First-principles data

Task: estimate the DFT-HSE06 result for rhombohedral RaPbF6 in #148.
Answer: computed band gap E_g 5.37 eV

Task: estimate the DFT-r2SCAN result for orthorhombic Na2PdSe2 in #63.
Answer: computed band gap E_g 0.68 eV

Q: What does DFT-PBEsol give for NbCrP in Pnma?
A: The computed band gap E_g is 0.00 eV.

Q: What does DFT-HSE06 give for Cu2AuTaSe4 in P-42m?
A: The computed band gap E_g is 2.06 eV.

Task: estimate the DFT-HSE06 result for monoclinic Sr2UO5 in #14.
Answer: computed band gap E_g 4.10 eV

Task: estimate the GW (G0W0 from r2SCAN) result for rhombohedral LiOCN in #160.
Answer: computed band gap E_g 8.36 eV

Task: estimate the DFT-r2SCAN result for tetragonal Ba2Sr2As2O in #139.
Answer: computed band gap E_g 0.94 eV

Q: What does DFT-r2SCAN give for ThGeO4 in I41/amd?
A: The computed band gap E_g is 4.71 eV.

Q: What does r2SCAN+rVV10 give for monoclinic Rb2GeTeSe2 in #12?
A: The computed band gap E_g is 1.36 eV.

Q: What does rev-vdW-DF2 give for monoclinic InSnF3 in #8?
A: The computed band gap E_g is 2.95 eV.

Experimentally, PbBiO2I (alloy, I4/mmm) has a band gap of 2.39 eV (optical absorption edge).
Task: estimate the DFT-HSE06 result for monoclinic PbBiO2I in #12.
Answer: computed band gap E_g 2.85 eV

Experiment gives CsH (Fm-3m) a band gap of 4.4 eV (at zero pressure).
Q: What does DFT-HSE06 give for CsH in Cmcm?
A: The computed band gap E_g is 3.46 eV.

Q: What does DFT-r2SCAN give for orthorhombic BiScS3 in #62?
A: The computed band gap E_g is 1.93 eV.

Q: What does DFT-HSE06 give for Li3TlF6 in P-3c1?
A: The computed band gap E_g is 5.56 eV.

In experiments on PbSe (Fm-3m), the band gap is 0.28 eV (300 K).
Q: What does optB88-vdW give for rock-salt PbSe in Fm-3m?
A: The computed band gap E_g is 0.44 eV.

Task: estimate the HSE06+D3 result for YAgTe2 in P-421m.
Answer: computed band gap E_g 1.38 eV

Q: What does DFT-HSE06 give for monoclinic HgWO4 in #13?
A: The computed band gap E_g is 3.42 eV.

In experiments on Na2ZnSe2 (Ibam), the band gap is 2.9 eV (powder, diffuse reflectance).
Q: What does DFT-HSE06 give for Na2ZnSe2 in Cmc21?
A: The computed band gap E_g is 2.62 eV.

Q: What does DFT-HSE06 give for Ag2HgSiTe4 in P-42m?
A: The computed band gap E_g is 0.50 eV.

Q: What does DFT-r2SCAN give for orthorhombic KAuSe in #63?
A: The computed band gap E_g is 2.23 eV.

Q: What does DFT-r2SCAN give for hexagonal TiPdGe in #189?
A: The computed band gap E_g is 0.00 eV.

Q: What does DFT-HSE06 give for monoclinic Ge2TeSe in #8?
A: The computed band gap E_g is 0.90 eV.

Q: What does DFT-HSE06 give for tetragonal BaMn2N2 in #139?
A: The computed band gap E_g is 1.31 eV.

Q: What does DFT-HSE06 give for orthorhombic AgNO2 in #44?
A: The computed band gap E_g is 2.88 eV.

Task: estimate the DFT-r2SCAN result for Rb4Au7Tl2 in R-3m.
Answer: computed band gap E_g 0.00 eV

Task: estimate the DFT-HSE06 result for AlSeCl in Pnma.
Answer: computed band gap E_g 4.61 eV

Q: What does DFT-r2SCAN give for InNbS2 in R3m?
A: The computed band gap E_g is 0.00 eV.

Q: What does DFT-HSE06 give for orthorhombic Li4TaAs3 in #73?
A: The computed band gap E_g is 1.47 eV.

Q: What does DFT-r2SCAN give for cubic CaHfMnH6 in #216?
A: The computed band gap E_g is 0.00 eV.

Q: What does DFT-r2SCAN give for Ga2Si4O11 in P-1?
A: The computed band gap E_g is 4.52 eV.

Task: estimate the DFT-r2SCAN result for orthorhombic CuNbS2 in #62.
Answer: computed band gap E_g 0.00 eV

Task: estimate the DFT-HSE06 result for monoclinic ThTiO4 in #14.
Answer: computed band gap E_g 4.57 eV